DFT results

* monoclinic hafnium oxide (P2$_{1}$/c), (0 1 0) face, slab thickness = 10.4 Å: RPBE theoretical E$_{g}$ (direct) 1.684 eV [experiment: bulk HfO2 (monoclinic, P21/c): smallest direct gap 5.61 eV (powder, 300 K, diffuse reflectance)]
* LaO$_{7}$Si$_{2}$Y (C2): LDA theoretical energy gap 4.72 eV